Calculated properties

- GeSiO$_{4}$ [Cmmm], +2% strain along [100], no Poisson relaxation: GW (G0W0@PBE) calculated VBM–CBM gap 5.27 eV
- Ga$_{3}$AlO$_{6}$ [Cm]: DFT (LDA) calculated VBM–CBM gap 2.26 eV [measured: Al0.5Ga1.5O3 (alloy, monoclinic beta, C2/m): band gap 5.15 eV (film, XPS energy loss onset)]